Calculated properties

compound; space group; method; volume [Å³ per atom]; measured
Hf2RuAl3; P6_3/mmc, no. 194; r2SCAN; 16.6; -
HfZrO; Cmmm, no. 65; r2SCAN+D3(BJ)-ATM; 15.6; -
ordered Mo0.5W0.5Co2Ni; Cmmm, no. 65; rev-vdW-DF2; 11.5; -
ordered WAl0.5In0.5O4; Cm, no. 8; SOGGA; 10.8; -
ScAgGa; Immm, no. 71; r2SCAN+D3(BJ)-ATM; 18.2; -
Ti2Pt9In; P4/mmm; PET-OMAD-S (machine-learned potential); 15.2; -
ordered Mg0.25Zn0.75WO4; C2, no. 5; PBEsol; 11.0; -
Zr4NiAg; P4/mcc, no. 124; r2SCAN; 19.9; -
Zn5In2Se8; I-4m2; HSE06; 25.2; -
VMo11; Immm; PBEsol; 15.1; -
SrTeH6; C2/m, no. 12; SevenNet-0 (machine-learned potential); 22.1; -
V2CrMn; Fm-3m, no. 225; PET-OMat-S (machine-learned potential); 12.1; -
Hf5MoSi4; P4/m, no. 83; PET-OMat-S (machine-learned potential); 17.4; -
Y3PtAg2; P4/mmm, no. 123; MACE-MPA-0 (machine-learned potential); 23.3; -
TaWMo2; Immm, no. 71; EAM (force field); 16.2; -
3R-ScCuO2; -; PBEsol; 12.5; volume = 12.75 Å³/atom (diffraction)